PET-MAD-S 1.6 (machine-learned potential) gives ZrTa2Nb3N6 (Cm) (remark: without LO-TO splitting) a highest phonon wavenumber at q = 0 (without LO–TO splitting) of 680 1/cm. r2SCAN predicts that PbVCSn (P3m1) (remark: doubtful: it includes the strain energy of another functional's geometry) has an enthalpy of formation of 0.67 eV/atom. PET-MAD-S 1.6 (machine-learned potential) gives BaAu4Bi2 (R-3m) (-2% biaxial strain in the (0001) plane) (remark: doubtful: it relaxed to a cell whose proportions differ from the given one's by over 8%) a ΔE vs. the undeformed cell of 5.875 meV/atom and a direction-averaged in-plane stress σip (positive for tension) of -1.645 GPa. SevenNet-l3i5 (machine-learned potential) predicts that InPb2BiO6 (Fm-3m) has an atomic volume of 15.3 Å³ per atom. PBEsol gives hexagonal close-packed tin (remark: doubtful) an avg. Fermi velocity vF of 13.10 10⁵ m/s. RPBE predicts that a 2D sheet of LuTaS2Se2 (biaxially strained in plane by +1%) (remark: doubtful) has an electron affinity of 5.61 eV. MACE-MPA-0 (machine-learned potential) predicts that ordered Ta0.25Nb0.75P (C2/m) (remark: without LO-TO splitting) has a highest phonon wavenumber at q = 0 (without LO–TO splitting) of 369 1/cm. LDA predicts that SrRu2PbO6 (P4/mmm) (at 2 GPa) has an atomic volume of 11.6 Å³ per atom. PBE predicts that Zr11VO24 (Pmm2) has a largest on-site spin moment of 0.731 μB. PBEsol predicts that L21 CrFe2Al has an atomic volume of 11.0 Å³ per atom. PBE gives rock-salt ZrN (Fm-3m) (at 2 GPa) a density of electronic states g(E) within roughly 0.2 eV on either side of the Fermi level of 0.325 states/eV per atom and an avg. Fermi velocity vF of 10.36 10⁵ m/s. PET-OMat-S (machine-learned potential) gives ZrNbC2 (P-6m2) an atomic volume of 12.6 Å³ per atom. MACE-MPA-0+D3(BJ) (machine-learned potential) gives B2NAs (P-4m2) (+1% biaxial strain in (110), no Poisson relaxation) (remark: doubtful: it relaxed to a cell whose proportions differ from the given one's by over 8%; without LO-TO splitting) a highest phonon wavenumber at q = 0 (without LO–TO splitting) of 773 1/cm. PBEsol gives LAO (P3m1) an atomic volume of 13.1 Å³ per atom. Experiment gives LaAlO3 (Pm-3m) a volume of 11.08 Å³/atom (diffraction). BLYP predicts that BaCdMoWO8 (I-4) has an atomic volume of 15.8 Å³ per atom. LDA gives Sc2AlN3 (P-3m1) an atomic volume of 9.9 Å³ per atom. r2SCAN gives LaRu2Cd2B (P4/mmm) an enthalpy of formation of -0.19 eV/atom. rSCAN gives SrSnTe3 (P6_3/mmc) a computed band gap of 0.00 eV. PW91 predicts that Fe2PtPd (Pmmm) has a magnetic moment per atom of 1.66 μB per atom. PBEsol predicts that Ba2SrTi3O9 (Cmmm) (+1.2% [100] uniaxial strain) (remark: doubtful) has a directional harmonic mean hole mass ⟨1/mh*⟩⁻¹ of 1.157 mₑ. GFN1-xTB (tight binding) gives ordered WS1.5Se0.5 (P3m1) (+2% [11-20] uniaxial strain) an atomic volume of 17.7 Å³ per atom. r2SCAN0 gives CuFeC2O6 (R-3) a magnetic moment per atom of 0.50 μB per atom. rev-vdW-DF2 gives Sc3Al2InN6 (P31m) (with the lattice vectors of Ga3Al2InN6) a directional harmonic mean hole mass ⟨1/mh*⟩⁻¹ of 1.813 mₑ. PBE predicts that rutile hafnia (P4_2/mnm) has an atomic volume of 12.5 Å³ per atom. Experiment gives HfO2 (P21/c) a volume of 11.53 Å³/atom (diffraction).